B1 Mn2 (#140) by hybrid DFT (HSE06) -> electronic DOS in a window of about ±0.4 eV centered on the Fermi energy 0.525 states/eV per atom
Be1 Cd2 Se1 Te2 (#44) by HISS+SOC -> calculated E_gap 1.9 eV
La2 Se1 Sn1 (#123) by mBEEF -> formation energy per atom -1.5 eV/atom
Si3C (Pmn21), -0.5% biaxial strain in the (100) plane by MS-B86bl -> cell volume per atom 15 Å3/atom
Co2HfSi2 (I4/mmm), +3.6% shear strain between [100] and [001] by HISS (remark: without LO-TO splitting) -> highest Γ-point phonon frequency 542 1/cm
GaAlPN (P-4m2) by DFT (r2SCAN) (remark: without LO-TO splitting) -> highest Γ-point phonon frequency 611 1/cm
Al2 Ga1 In1 Sb4 (#38) by DFT (r2SCAN) -> isotropic aggregate VP 4.311 km/s, transverse sound velocity vt of the polycrystalline aggregate 2.456 km/s, Debye temperature ΘD from the average sound velocity 259.4 K
wurtzite CdO (P63mc) by HISS -> calculated E_gap 1.9 eV [measured: CdO (Fm-3m): optical gap 2.3 eV (direct)]
Al1 Ir2 Y1 Zr1 (#119) by MACE-MPA-0 (machine-learned potential) -> formation energy per atom -0.8 eV/atom
Co1 I1 Te1 (#59), uniaxial [100] strain of +0.8% by r2SCAN+rVV10 -> length of lattice vector a 3.802 Å, b-axis length 5.049 Å, length of lattice vector c 8.236 Å, ρ_calc 6.585 g/cm³, ⟨dNN⟩ 2.555 Å, minimum first-shell coordination distance d_min of I 2.596 Å
Ag3TlTiS4 (P-43m) by vdW-DF-cx -> calculated E_gap 1.4 eV
La1 O1 Pb1 (#129) by DFT (PBEsol) -> cell volume per atom 23 Å3/atom
As1 B4 N2 P1 (#160), uniaxial [0001] strain of -1% by GFN1-xTB (tight binding) -> energy difference ΔE with respect to the unstrained lattice 1.555 meV per atom, uniaxial stress σ (positive in tension) -5.394 GPa
ordered Li3Sb0.5As0.5 (#123), superlattice with 1/1 periodicity by hybrid DFT (HSE06) -> calculated E_gap 1.4 eV
F1 H4 K5 (#71) by DFT (r2SCAN) -> ρ_calc 1.680 g/cm³, ⟨dNN⟩ 2.751 Å, length of lattice vector a 3.937 Å, b-axis length 5.562 Å, length of lattice vector c 19.73 Å, average distance from the F site to its 6 nearest neighbors 2.727 Å
La1 Te2 (#12), uniaxial [100] strain of -0.75% by DFT (PBEsol) -> energy difference ΔE with respect to the unstrained lattice 0.075 meV per atom, uniaxial stress σ (positive in tension) -0.088 GPa
Ag3 Pt2 (#71) by hybrid DFT (HSE06) -> electronic DOS in a window of about ±0.2 eV centered on the Fermi energy 0.298 states/eV per atom
Mg2CdZnTe4 (P-4m2) by TASK -> harmonic mean of the directional hole effective masses 0.407 m₀
Au1 Ga1 Te2 (#122) by hybrid DFT (HSE06) (remark: doubtful: the gap is so narrow that the bands may be inverted) -> conduction-band effective mass 0.03 m₀
Ca1 Li2 Na2 P2 (#166), uniaxial [1-100] strain of -0.8% by DFT (PBEsol) (remark: doubtful) -> low-frequency dielectric constant 16
La1 O6 Sb1 Zr1 (#149) by DFT (PBEsol) -> calculated E_gap 3.3 eV
Pb2Mn2S3Te (Pm) by r2SCAN+rVV10 (remark: not the ground state) -> largest on-site spin moment 4.371 μB
Ba1 Cu2 Ge1 S4 (#152), at 2 gigapascals by AM05 -> calculated minimum direct energy gap 1.207 eV [measured: Ba1 Cu2 Ge1 S4 (P3121) at ambient pressure: band gap 2.49 eV (UV-vis diffuse reflectance)]
Ca1 Ge2 O7 Zr1 (#5) by r2SCAN+D3(BJ)-ATM -> average high-frequency dielectric constant 3.417, directionally averaged long-wavelength refractive index 1.849